DFT results

We ran r2SCAN+SOC on the (110) surface of Li4UO5 (I4/m) (9.5 Å film) (remark: doubtful: it includes the strain energy of another functional's geometry) and found that its surface energy is 0.59 J m⁻².
When a (100) slab of CuAgSb (P4/nmm) (12.5 Å film) is calculated with LDA, the DOS near E_F (about ±0.2 eV) is 0.352 states/eV per atom.
When BaSr3Pt4Te4 (C2/m) is calculated with PET-MAD-S 1.6+D3(BJ) (machine-learned potential), the V/N is 26.8 A^3/atom.
We ran TASK on TiPrGe (P4/nmm) and found that its DOS near E_F (about ±0.2 eV) is 0.905 states/eV per atom, its spin polarisation near the Fermi level is 88.93 % and its maximum spin magnetic moment on a single atom is 2.275 μB.
We ran HSEsol on a (11-20) slab of CuNb2CS2 (P3m1) (10.0 Å film) and found that its WF is 4.51 eV.
When the (11-20) surface of Au2SnSb (R3m) (4.1 Å film) is calculated with MS-B86bl (remark: doubtful: it includes the strain energy of another functional's geometry), the surface energy is 0.46 J m⁻².
In the lab, Zr2Si (I4/mcm) shows a volume of 19.29 Å³/atom (diffraction). We ran r2SCAN+SOC on Zr2Si (dizirconium silicide) (P-62m) and found that its V/N is 19.8 A^3/atom.
When BaCaCdSb2 (Cmc21) is calculated with PET-OMat-S (machine-learned potential), the frequency of the lowest Γ-point optical mode (negative values denote imaginary frequencies) is 46.46 cm-1.
When ZnHgBeS3 (Imm2) is calculated with HSE06, the theoretical band gap E_g is 2.34 eV.
We ran HSE06 on Ag3Pd5 (Amm2) and found that its theoretical band gap E_g is 0.00 eV.
When a (010) slab of Ga2TiF8 (C2/m) (3.4 Å film) is calculated with GGA-PBEsol, the EA is 5.82 eV.
We ran r²SCAN on a (010) slab of GaZnAgTe3 (Cm) (4.3 Å film) and found that its surface energy is 0.23 J m⁻².
We ran HISS on a neutral vacancy on the C sublattice (V_C) (site 6 of 8) in W3Si5C8 (Pm) (64-atom cell) and found that its DOS near E_F (about ±0.4 eV) is 0.153 states/eV per atom.
We ran MS-PBEl on a (10-10) slab of CaSb (P63/mmc) (8.2 Å film) (remark: doubtful: the cells may differ in a second way, such as a distortion that only some of them made, so their differences needn't come from the stated change) and found that its surface energy is 0.42 J m⁻².
When Al incorporated on the Sn sublattice (Al_Sn) (4-fold site) in Sn2Ir2Ba (Cmme) (1 in 12) is calculated with GGA-PBEsol, the substitution energy E_sub is -0.27 eV.
We ran PET-OMat-S (machine-learned potential) on Cu12PtNi3 (Im-3m) and found that its V/N is 11.9 A^3/atom.